CoSi3P3 (P21): calculated and measured properties

Direct gap. Calculations give 1.61 eV with r2SCAN meta-GGA, 2.07 eV with HSE06 hybrid DFT, 1.75 eV with evGW0 from r2SCAN and 1.81 eV with GW (G₀W₀@r2SCAN). Measurements give 1.63 eV (smallest direct gap, powder, diffuse reflectance).

Band gap. Calculations give 1.89 eV with HSE06 hybrid DFT, 1.48 eV with r2SCAN+rVV10, 1.66 eV with evGW0, 1.78 eV with DD-r2SCANH, 1.68 eV with GW (G₀W₀@r2SCAN) and 1.48 eV with r2SCAN meta-GGA. Measurements give 1.46 eV (powder, diffuse reflectance).